formula; space group; case; theory; remark; average volume per atom [Å³/atom]; expt.
Zr2GaSb3; P-4m2; -; PET-MAD-S 1.6 (machine-learned potential); -; 23; -
LiPd2Pt; P4/mmm; -; HSEsol; -; 14; -
ordered Ge0.625Sn0.375; R3m; -; GFN1-xTB (tight binding); -; 27; -
MgSc2In; Fm-3m; -; PET-OMAD-S (machine-learned potential); -; 22; -
LiO (dilithium peroxide); P42/mnm; at 20 GPa; MACE-MPA-0+D3(BJ) (machine-learned potential); -; 7; LiO (P63/mmc) at ambient pressure: volume = 8.37 Å³/atom (diffraction)
Ni2RhTa; P4/mmm; -; PET-OMAD-S (machine-learned potential); -; 13; -
As3In4N; Pmm2; -; r²SCAN+D3(BJ)-ATM+SOC; -; 24; -
HgRb2Se4Si; I-42m; -; GGA-PBEsol; -; 29; -
Ni2PtZn; I-4m2; -; MACE-MPA-0 (machine-learned potential); -; 13; -
AlAs3Ga2InSb; Amm2; -; GGA-PBEsol; -; 26; -
hawleyite (cadmium(II) sulfide); -; -; GGA-PBEsol; -; 25; volume = 24.81 Å³/atom (diffraction)
Ge3Mo2; I4/mmm; -; LDA; -; 15; -
Li2TlPBr6; R-3; -; HSE; -; 31; -
InGa4Sb5; Imm2; -; GGA-PBEsol; -; 30; -
Ca3Pd2; Immm; -; HISS; doubtful: it relaxed to a cell whose proportions differ from the given one's by over 8%; 27; -
chalcopyrite lithium aluminum ditelluride; -; -; GGA-PBEsol; -; 29; -
AlGa2N3; Imm2; -; LDA; -; 11; -
BeO; P63/m; at 1.5 GPa; PET-OMat-S+D3(BJ) (machine-learned potential); -; 8; BeO (P63mc) at ambient pressure: volume = 6.90 Å³/atom (diffraction)
WN (tungsten mononitride); Cm; -; GGA-PBEsol; -; 11; WN (P-6m2): volume = 10.23 Å³/atom (diffraction)
BiSbSc2; P63/mmc; +1.5% biaxial strain in the (0001) plane; r²SCAN; -; 27; -
SnV2; I4/mmm; at 6 GPa; GGA-PBEsol; -; 15; -
F6RbRh; R-3m; -; HSEsol; -; 16; -
rutile-type ruthenium oxide; -; +1% uniaxial strain along [100]; CHGNet 0.3.0 (machine-learned potential); -; 11; unstrained RuO2 (P42/mnm): volume = 10.45 Å³/atom (diffraction)
Co2CuHf3; P4/mmm; -; MS-PBEl; -; 16; -
L12 niobium trialuminide; -; -; SevenNet-l3i5 (machine-learned potential); -; 16; -
YNi3Ag2; P6/mmm; -; MACE-MPA-0 (machine-learned potential); -; 16; -
Cs2CaH4; I4/mmm; -; PET-OMat-S (machine-learned potential); -; 24; -
Ca2SrBr6; P-62m; -; r²SCAN+SOC; -; 29; -
LaZn; R-3m; -; r²SCAN; -; 26; LaZn (Pm-3m): volume = 26.37 Å³/atom (diffraction)
ScTi2Si2; P4/mbm; -; LDA; -; 15; -
Ba2LaNbO6; I4/m; -0.8% uniaxial strain along [100]; HSE; -; 16; unstrained Ba2LaNbO6 (C2/m): volume = 16.10 Å³/atom (diffraction)
As4HgMgSi2; I-4; -; r²SCAN; -; 24; -